Simulation summary

orthorhombic In3YAs2Br6 (Fmmm, orthorhombic)
functional: PBEsol
enthalpy of formation: -0.71 eV atom⁻¹

(100)-oriented beta-NaFeO2-type MgSiN2 surface, 5.3 Å film
functional: HSE06@PBE
calculated minimum direct energy gap: 3.521 eV
expt.: MgSiN2 (Pna21): smallest direct gap = 6.35 eV (film, optical transmittance)

hexagonal ordered HgS0.5Se0.5 (P63mc, hexagonal)
functional: PET-MAD-S 1.6 (machine-learned potential)
C44: 11.66 GPa
ν_H: 0.376
polycrystalline longitudinal elastic wave velocity v_l: 2.982 km s⁻¹
transverse acoustic velocity v_T in polycrystalline form: 1.330 km s⁻¹
Debye temperature Θ_D from the average sound velocity: 147.2 K

(001)-oriented monoclinic ordered Hf0.5Ti0.5O2 surface (P2/c, monoclinic), 5.0 Å film
functional: HSEsol
calculated minimum direct energy gap: 4.458 eV

rhombohedral TiNiCdTe4 (R3m, rhombohedral), two-dimensional structure, 2 layers
functional: LDA
remark: doubtful
E_vac − E_F: 4.79 eV

(110)-oriented cubic AlBeB surface (F-43m, cubic), 8.7 Å film
functional: PBEsol
E_surf: 1.96 J m-2

(010)-oriented monoclinic ordered In0.2Ga0.8P0.6As0.4 surface (Cm, monoclinic), 5.9 Å film
functional: HSE06@PBE
calculated minimum direct energy gap: 1.423 eV

Na3AsSe3 (P213)
functional: AM05
remark: doubtful: it includes the strain energy of another functional's geometry
enthalpy of formation: -0.76 eV atom⁻¹

trigonal ordered Mg0.5Cd0.25Zn0.25Te (P3m1, trigonal), neutral Te-site vacancy (V_{Te}) (next to 4 Mg), 32-atom cell, from the pure elements
functional: MACE-MPA-0 (machine-learned potential)
formation energy: 3.92 eV

Ga6PAs2Sb3 (Pm), neutral Ga vacancy (site 4 of 6), 24-atom cell
functional: RPBE
remark: doubtful
total spin magnetic moment of the cell: 0.206 μ_B
highest spin magnetic moment among all atomic sites: 0.045 μ_B

SnSi3O8 (Immm)
functional: HSE06@PBE
calculated largest energy gap near the Fermi level: 5.252 eV
calculated E_LUMO − E_HOMO: 5.252 eV

(10-10)-oriented trigonal Ga3LiNa2S3Se3 surface (P31m, trigonal), 11.1 Å film
functional: PBE+D3(BJ)
remark: doubtful: it includes the strain energy of another functional's geometry
E_surf: 0.34 J m-2

GaAlSbP (Cm)
functional: r2SCAN
remark: doubtful: it includes the strain energy of another functional's geometry
enthalpy of formation: -0.37 eV atom⁻¹

Y2Sc2AlIn3N8 (P2)
functional: r2SCAN
remark: doubtful: the cell and its end members may not have kept one structure
enthalpy of mixing ΔH_mix from the Cmm2 end members Y2Sc3In3N8 and Y2Al3In3N8: 72.39 meV atom⁻¹

monoclinic NiPtGe2 (P21/c, monoclinic)
functional: PBEsol
lattice parameter a: 7.104 angstrom
lattice parameter b: 5.934 angstrom
cell length c: 5.554 angstrom
theoretical density: 11.32 g/cm³
average nearest-neighbor distance: 2.386 angstrom
angle between the a and c axes of the conventional cell: 90.06 degrees

orthorhombic ordered Mg0.5Zn0.5GeO3 (Pmc21, orthorhombic), neutral Mg on the Zn site (Mg_{Zn}), 40-atom cell, from the pure elements
functional: PET-OMat-S (machine-learned potential)
formation energy: -2.79 eV